DFT results

Within DFT-PBEsol, intermetallic Zr2Rh2Au (space group P4/mbm, no. 127) is found to have a volume of 17.5 Å^3/atom.
Within DFT (r2SCAN), Zn2AlIn3Si2N8 (space group C2, no. 5) is found to have a volume of 12.1 Å^3/atom.
Within r2SCAN+D3(BJ), Hf2TaSe6 (hafnium tantalum selenide) (space group C2/m, no. 12) is found to have a volume of 24.5 Å^3/atom.
Ta7Nb (space group I4/mmm) was studied in DFT-PBEsol, where its volume equals 17.6 Å^3/atom.
Sc3RhAu2 (space group P4/mmm) was studied in r2SCAN+SOC, where its volume equals 18.4 Å^3/atom.
NaCl-type YSe was studied in WC, where its volume equals 23.0 Å^3/atom. Experimentally, YSe (Fm-3m) has a volume of 23.76 Å³/atom (diffraction).
Mn5Cr3Co4Ge4 (manganese chromium cobalt germanide) (space group P-43m, no. 215) was studied in DFT-PBEsol (remark: doubtful), where its volume equals 11.5 Å^3/atom.
Ba4O3 (barium oxide) (space group P-43m, no. 215) was studied in N12, where its volume equals 31.1 Å^3/atom.
Within DFT (r2SCAN), Ba3Se2Po (space group P-3m1, no. 164) is found to have a volume of 39.8 Å^3/atom.
Within r2SCAN+D3(BJ), Mg3ZnAl (space group C2/m) is found to have a volume of 19.4 Å^3/atom.
NaO (sodium oxide) (space group P42/mnm, no. 136) was studied in hybrid DFT (HSE06), where its volume equals 15.2 Å^3/atom. Measurements on NaO (P-62m) find a volume of 12.40 Å³/atom (diffraction).
RbErO2 (rubidium erbium oxide) (space group R-3m, no. 166) was studied in DFT-PBEsol, where its volume equals 16.4 Å^3/atom. Experimentally, it has a volume of 16.66 Å³/atom (diffraction).
Within optB88-vdW, CaIrNiP2 (space group I-4m2) is found to have a volume of 15.6 Å^3/atom.
Sb2Te5 (space group C2/m, no. 12) was studied in rev-vdW-DF2 (remark: doubtful), where its volume equals 35.3 Å^3/atom.
Co2PdPtNi5 (space group Cm) was studied in DFT-PBEsol, where its volume equals 11.5 Å^3/atom.
MgAlGaO4 (space group Imma) was studied in DFT-PBEsol, where its volume equals 10.0 Å^3/atom.